Calculations on MgY$_2$Se$_4$ spinel with r2SCAN+rVV10 yield a calculated VBM–CBM gap of 1.8 eV.
With r2SCAN, we obtain for rhombohedral GaZn$_3$Zr$_2$ (R$\bar{3}$m) a D$_{calc}$ of 7.45 g cm⁻³, a formation energy with respect to competing phases of 14 meV per atom, a cohesive energy of the solid of 3.56 eV per atom and a N(E$_F$) of 0.36 per eV per atom.
With the Hubbard-I limit (on PBEsol, with multiplets scaled to measurement), we obtain for monoclinic EuCaN$_2$ (C2/m) a Hubbard-I f-ion valence of 3 and an energy to transfer an electron from the valence band to the f shell (Hubbard-I) of 1.0 eV.
With r2SCAN+rVV10, we obtain for half-Heusler NiMgSb a D$_{calc}$ of 6.26 g cm⁻³, a cohesive energy of the solid of 3.61 eV per atom and a N(E$_F$) of 0.469 per eV per atom.
With r2SCAN, we obtain for triclinic W$_2$PrLiO$_8$ (P$\bar{1}$) an equilibrium crystal shape (ECS) elongation of 1.154, an equilibrium crystal shape (ECS) flatness of 1.17, a fractional area of the dominant set of symmetry-equivalent faces on the Wulff polyhedron of 28 %, a ⟨γ⟩_Wulff of 0.62 J/m2, a formation energy at a particle size of 5 nm of -2.650 eV per atom and a particle sphericity from the Wulff construction of 0.88.
Calculations on hexagonal Mo$_3$RbS$_3$(10$\bar{1}$0) (P6$_3$/m) with r2SCAN yield a surface energy of 0.2 J/m2.
Calculations on LiNbO3-type ScFeO$_3$ with HSE06 yield a maximum atomic magnetic moment μ$_{max}$ of 3.94 μB, a magnetization of 0.00 T and a ferromagnetic stabilization energy relative to the lowest competing magnetic order of -155 meV per magnetic atom. As measured, it has an ordered moment of 3.71 μB (for Fe, 5 K, neutron powder diffraction).
With r2SCAN+rVV10, we obtain for triclinic Sn$_8$Cd$_7$AgSb$_8$As$_8$ (P1) a D$_{calc}$ of 5.76 g cm⁻³, a formation energy with respect to competing phases of 35 meV per atom, a cohesive energy of the solid of 2.80 eV per atom and a N(E$_F$) of 0.22 per eV per atom.